First-principles data

Calculations on FeCuSr$_2$O$_4$ (Fmmm) with DFT (PBE) yield a maximum local magnetic moment of 2.31 Bohr magnetons, a saturation magnetization of 0.00 T and a magnetic energy difference ΔE = E$_{other}$ − E$_{FM}$ (lowest-energy other order) of -5 meV per magnetic atom.
With r2SCAN meta-GGA, we obtain for beta-manganese dioxide a maximum local magnetic moment of 2.39 Bohr magnetons, a saturation magnetization of 0.00 T and a magnetic energy difference ΔE = E$_{other}$ − E$_{FM}$ (lowest-energy other order) of -58.8 meV per magnetic atom. As measured, MnO2 (P42/mnm) has an ordered moment of 2.34 μB (for Mn).
Calculations on MnMgS$_2$ (Pmma) with r²SCAN+rVV10 yield a maximum local magnetic moment of 4.30 Bohr magnetons, a saturation magnetization of 0.00 T and a magnetic energy difference ΔE = E$_{other}$ − E$_{FM}$ (lowest-energy other order) of -139 meV per magnetic atom.
With r²SCAN+rVV10, we obtain for GdHBr (R-3m) a maximum local magnetic moment of 6.90 Bohr magnetons, an unsigned degree of spin polarisation at E$_F$ of 0.0 % and a magnetic energy difference ΔE = E$_{other}$ − E$_{FM}$ (lowest-energy other order) of -29 meV per magnetic atom.
With r²SCAN+U, we obtain for CoLi$_2$O$_3$ (Cmc2$_1$) a maximum local magnetic moment of 2.91 Bohr magnetons, a saturation magnetization of 0.00 T and a magnetic energy difference ΔE = E$_{other}$ − E$_{FM}$ (lowest-energy other order) of -196 meV per magnetic atom.
With r2SCAN meta-GGA, we obtain for MnKP (P4/nmm) a maximum local magnetic moment of 3.91 Bohr magnetons, a saturation magnetization of 0.00 T and a magnetic energy difference ΔE = E$_{other}$ − E$_{FM}$ (lowest-energy other order) of -456 meV per magnetic atom. When MnKP (P4/nmm) is measured, the ordered moment is 3.96 μB (powder, for Mn, 12 K, neutron diffraction).
Calculations on Mn2SnO6 (P42/mnm) with r²SCAN+U yield a maximum local magnetic moment of 2.58 Bohr magnetons, a saturation magnetization of 0.00 T and a magnetic energy difference ΔE = E$_{other}$ − E$_{FM}$ (lowest-energy other order) of -22 meV per magnetic atom.
With r2SCAN meta-GGA, we obtain for ZnNi3O4 (Pm-3m) a maximum local magnetic moment of 1.58 Bohr magnetons, a saturation magnetization of 0.00 T and a magnetic energy difference ΔE = E$_{other}$ − E$_{FM}$ (lowest-energy other order) of -170 meV per magnetic atom.
Calculations on Cr$_2$CoBr$_6$ (Pnn2) with r²SCAN+U+rVV10 yield a maximum local magnetic moment of 3.58 Bohr magnetons, a saturation magnetization of 0.26 T and a magnetic energy difference ΔE = E$_{other}$ − E$_{FM}$ (lowest-energy other order) of -19.5 meV per magnetic atom.
With r²SCAN+rVV10, we obtain for InTaS3I (Pca21) (remark: the magnetic order is undecided) a maximum local magnetic moment of 0.29 Bohr magnetons, a saturation magnetization of 0.05 T and an unsigned degree of spin polarisation at E$_F$ of 56 %.
With DFT (PBE), we obtain for SnMnLiO$_4$ (Imma) a maximum local magnetic moment of 3.18 Bohr magnetons, a saturation magnetization of 0.00 T and a magnetic energy difference ΔE = E$_{other}$ − E$_{FM}$ (lowest-energy other order) of -68 meV per magnetic atom.
Calculations on GdAu2 (Imma) with r2SCAN meta-GGA yield a maximum local magnetic moment of 7.16 Bohr magnetons, a saturation magnetization of 1.33 T, an unsigned degree of spin polarisation at E$_F$ of 5 % and a magnetic energy difference ΔE = E$_{other}$ − E$_{FM}$ (lowest-energy other order) of 8 meV per magnetic atom.